Computed values

- lead bismuth sulfide (PbBi2S4) in R-3m, biaxially strained by -3% in the (0001) plane: HSE06 theoretical smallest valence-to-conduction band gap at the same k-point 1.427 eV
- K4Au2PBi in Amm2: HSE06 theoretical band gap 1.5 eV
- calcium silver antimonide (CaAgSb) in P-6m2: r2SCAN volume 26 Å³ per atom; vs measured: CaAgSb (Pnma): volume 24.75 Å³/atom (diffraction)
- copper tin chloride (CuSnCl3) in Pm: MACE-MPA-0 (machine-learned potential) isotropic shear modulus μ (Hill approximation) 4.90 GPa, modulus of elasticity (Hill average) 12.55 GPa, ν_VRH 0.279, polycrystalline longitudinal sound velocity 2.241 km s⁻¹, polycrystalline shear wave velocity 1.240 km s⁻¹, Θ_D (elastic) 132.3 K
- barium lutetium iron oxide (BaLuFe2O5) in P4/mmm: r2SCAN net magnetic moment μ 1.0 μB per atom
- Na2SiN2 in C2/m: PBEsol mass density 2.204 g/cm3, ⟨d_NN⟩ 1.940 Å, lattice parameter along the a axis 5.031 Å, b-axis lattice constant 5.010 Å, c-axis lattice parameter 6.525 Å, β (conventional cell) 110.7 °
- In2Ga2PSb3 in P3m1, on the lattice of In2Ga2AsSb3: r2SCAN isotropic shear modulus μ (Hill approximation) 25.42 GPa, modulus of elasticity (Hill average) 64.13 GPa, stiffness matrix element C11 76.67 GPa, stiffness matrix element C12 30.69 GPa, stiffness matrix element C13 21.14 GPa, stiffness matrix element C33 105.4 GPa
- SrCaNi8Sn4 in I422: r2SCAN ΔH_f -0.3 eV atom⁻¹
- Cu2SiS2Te in Imm2: PET-OMAD-S (machine-learned potential) (remark: without LO-TO splitting) ω_max(Γ) 502 cm^-1
- B20 cobalt monosilicide, biaxially strained by +1.5% in the (110) plane: GFN1-xTB (tight binding) volume 12 Å³ per atom
- titanium nickel arsenide (Ti2NiAs) in P2_1/m: MACE-MPA-0 (machine-learned potential) bulk modulus B 136 GPa
- MgCo2 in Fd-3m: r2SCAN near-Fermi-level density of states (DOS, window half-width ≈ 0.2 eV) 0.772 states/eV per atom, spin polarization P close to the Fermi level -62.50 %, isotropic shear modulus μ (Hill approximation) 60.68 GPa, modulus of elasticity (Hill average) 157.2 GPa, stiffness matrix element C11 190.6 GPa, stiffness matrix element C12 96.25 GPa
- Sr4Li3AgTe4F4 in I-42m, -3% uniaxial strain parallel to [110]: r2SCAN theoretical smallest valence-to-conduction band gap at the same k-point 2.784 eV
- AlB2-type VB2 in P6/mmm, -0.8% biaxial strain in the (0001) plane: r2SCAN volume 8 Å³ per atom; vs measured: unstrained VB2 (P6/mmm): volume 7.82 Å³/atom (diffraction)
- Cs2CdSnTeSe3 in P2_1: HSE06 total-energy difference E − E(ordered Cm) -2.104 meV/atom
- tungsten nickel silicide (WNi2Si3) in Pmc2_1, biaxially strained by -1.5% in the (100) plane: SCAN+rVV10 near-Fermi-level density of states (DOS, window half-width ≈ 0.4 eV) 0.211 states/eV per atom